DFT results

HSEsol predicts that chalcopyrite ZnGeN<sub>2</sub> has a theoretical lowest direct bandgap of 2.997 eV. Experiment gives ZnGeN2 (Pna21) a band gap of 3.4 eV (photoluminescence).
HSE06 gives the (010) surface of Al5P4Sb (Cm) (7.9 Å film) a theoretical lowest direct bandgap of 1.926 eV.
HSE06 predicts that a (001) thin film of CaPtH4 (about 10 Å thick (on the ordered crystal's own axes)) has a theoretical lowest direct bandgap of 2.467 eV.
PBEsol gives a rh-In<sub>2</sub>O<sub>3</sub>(11-20) slab (8.3 Å film) a theoretical lowest direct bandgap of 0.724 eV. When bulk In2O3 (cubic bixbyite, Ia-3) is measured, the band gap is 2.7 eV (single crystal, photoemission).
HSE06+D3 predicts that Ag<sub>2</sub>TeI<sub>6</sub> (#162) has a theoretical lowest direct bandgap of 2.142 eV.
sX-LDA gives weissbergite (TlSbS<sub>2</sub>) a theoretical lowest direct bandgap of 1.788 eV. When TlSbS2 (P-1) is measured, the smallest direct gap is 1.69 eV (300 K, reflectivity).
HISS gives a SrSnS<sub>2</sub>(010) slab (#11) (10.4 Å film) a theoretical lowest direct bandgap of 1.315 eV.
HSE06 predicts that a Be<sub>2</sub>Zn<sub>3</sub>SSe<sub>4</sub>(010) slab (#8) (7.6 Å film) has a theoretical lowest direct bandgap of 3.593 eV.